First-principles data

Within r2SCAN, the calcium magnesium zinc arsenide CaMgZnAs2 (P3m1) is found to have a lattice thermal conductivity in its best direction at 300 K by the Boltzmann equation in r2SCAN of 4.81 W/(m K).
the silver cadmium gallium telluride AgCdGaTe3 (Cc) (temperature: 300, bands: hse06, carriers: electrons, doping: 19) was studied in AMSET (r²SCAN's bands fitted to HSE06's, with spin-orbit coupling), where its Seebeck coefficient with 10¹⁹ electrons per cm³ at 300 K by AMSET equals -75 μV/K, its peak power factor with electrons at 300 K by AMSET equals 8.1 μW/(cm K²), its peak power factor with electrons at 300 K by AMSET along the best axis equals 8.8 μW/(cm K²), its ratio of the best axis's peak power factor with electrons at 300 K by AMSET to the worst axis's at that doping equals 1.2 and its peak figure of merit with electrons at 300 K for an assumed lattice equals 0.20.
A (001) slab of lanthanum nickel silicide LaNiSi2 (Cmcm) (spin polarization neglected) was studied in PBEsol, where its work function equals 3.81 eV.
the Na-Pd-Tl compound Na5Pd2Tl5 (R-3m) was studied in r2SCAN, where its bulk modulus equals 36 GPa.
Within HSE06, on the structure from r²SCAN+U, the scandium vanadium oxide Sc7V9O24 (P1) is found to have an electronic permittivity of 4.49.
Within Eliashberg theory (on r²SCAN's linear response, with PBEsol's spin-orbit correction), HfMoN (P4/nmm) is found to have a product of λ and the phonons' mean square energy in r2SCAN, with any correction for spin-orbit coupling of 459 meV² and a logarithmic mean energy of the phonons that couple in r2SCAN, with any correction for spin-orbit coupling of 25.9 meV.
the hafnium telluride HfTe4 (P2_1/m) was studied in optB86b-vdW, where its net moment equals 0.00 μB per atom.
Within HSE06, the calcium copper oxide CaCu2O2 (P4_12_12) is found to have a lattice thermal conductivity in its best direction at 300 K by the Boltzmann equation in HSE06 of 4.97 W/(m K).
Within a fit to the RPA's screening (on r²SCAN's bands), orthorhombic AgInS2 is found to have an inverse range of the screening of 1.22 Å⁻¹.
Ag2GeS4Sr (I222) was studied in HSE06, where its computed least direct gap equals 1.65 eV and its computed band gap with spin-orbit coupling equals 1.41 eV. In the lab, Ag2GeS4Sr (tetragonal Ag2BaGeS4 type, I-42m) shows a band gap of 1.73 eV (powder, diffuse reflectance).
InSbTe3 (P2_1/m) was studied in r²SCAN+rVV10, where its energy of formation equals -0.26 eV per atom.
GeTe5Zr4 (C2/m) was studied in r²SCAN+rVV10, where its net moment equals 0.00 μB per atom.
Cu2Ga2S3Se (C2) was studied in r2SCAN, where its density equals 4.74 g/cm³, its energy above competing phases equals 5 meV/atom and its cohesive energy equals 3.78 eV/atom.
Cu3I2S (Imm2) was studied in the Boltzmann equation for a metal (r²SCAN, scaled by Ziman's formula, with PBEsol's spin-orbit correction), where its phonon-limited resistivity at 77 K by Ziman's formula in r2SCAN, with any correction for spin-orbit coupling equals 13.83 μΩ cm.
Within r²SCAN+rVV10, the CNb3Si (131) surface (Cmcm) is found to have a surface energy of 2.69 J/m².
COPr (C2/m) was studied in HSE06, where its energy of formation equals -1.89 eV per atom.